wurtzite zinc telluride (#186) was studied in PET-OMAD-S (machine-learned potential), where its bulk modulus B0 equals 48 GPa. When ZnTe (F-43m) is measured, the bulk modulus is 51 GPa.